rhombohedral ZnMgO<sub>2</sub> (space group No. 160) (-1.5% biaxial strain in the (10-10) plane) was studied in DFT (PBEsol) (remark: without LO-TO splitting), where its top zone-centre optical mode equals 554 cm⁻¹.

Within DFT-LDA, CuAu-ordered InGaP2 (space group P-4m2) is found to have a density of 4.625 g/cm^3, a mean NN distance of 2.398 Å, an a of 3.959 Å, a unit-cell edge length c of 5.646 Å and a ⟨d⟩ from the P site to its 4 NNs of 2.433 Å.

Within PET-OMat-S (machine-learned potential), Ca2MnVO6 (space group P4/mmm) is found to have a compression modulus of 155 GPa.

Within LDA (VWN), MnP-type IrSi (space group Pnma) is found to have a density of electronic states g(E) within roughly 0.2 eV on either side of the Fermi level of 0.414 states/eV per atom.

tetragonal Sn<sub>3</sub>ZnO<sub>4</sub> (space group No. 99) was studied in DFT (PBEsol), where its theoretical E<sub>gap</sub> equals 1.11 eV.

Within BLYP, Al2NP (space group R3m) is found to have a cell volume per atom of 16.1 Å³ per atom.

Within DFT (PBE), monoclinic Ni<sub>2</sub>Pd<sub>2</sub>GeSi<sub>3</sub> (space group No. 6) is found to have a cell volume per atom of 14.1 Å³ per atom.

cubic NiPtSi (space group No. 216) was studied in PET-OMat-S (machine-learned potential), where its formation energy per atom equals -0.18 eV atom⁻¹.

LaAsIn2O6 (space group P-3m1) was studied in DFT (PBEsol), where its theoretical minimum direct energy gap equals 2.277 eV.

cubic AlNiMnTa (space group No. 216) was studied in DFT (PBE), where its lowest zone-centre optic mode frequency (negative when imaginary) equals 194.2 cm⁻¹.

monoclinic GeSiO<sub>4</sub> (space group No. 14) (+2.25% uniaxial strain along [001]) was studied in PBE+D3, where its hole effective mass m<sub>h</sub>* harmonically averaged over directions equals 1.388 m₀.

Experimentally, Ga2La (P6/mmm) has a volume of 23.79 Å³/atom (diffraction). hexagonal Ga<sub>2</sub>La (space group No. 191) was studied in DFT (PBEsol), where its cell volume per atom equals 23.1 Å³ per atom.

Within DFT (PBE), CaCuOS (space group Pmmm) (at 5 GPa) is found to have an avg. Fermi velocity v<sub>F</sub> of 5.951 10⁵ m/s.

Experimentally, Ti (P63/mmc) has a Debye temperature of 420 K (hcp, determined near 4 K). Within DFT (PBEsol), α-Ti (space group No. 194) is found to have a Debye temperature from elastic wave velocities of 402.7 K.

tetragonal TaTiO<sub>4</sub> (space group No. 119) was studied in DFT (PBEsol), where its theoretical E<sub>gap</sub> equals 0.00 eV.

In the lab, unstrained SiO2 (P3221) shows a volume of 12.56 Å³/atom (diffraction). SiO2 (space group C2) (-2% biaxial strain in the (001) plane) was studied in Tersoff (force field), where its cell volume per atom equals 18.4 Å³ per atom.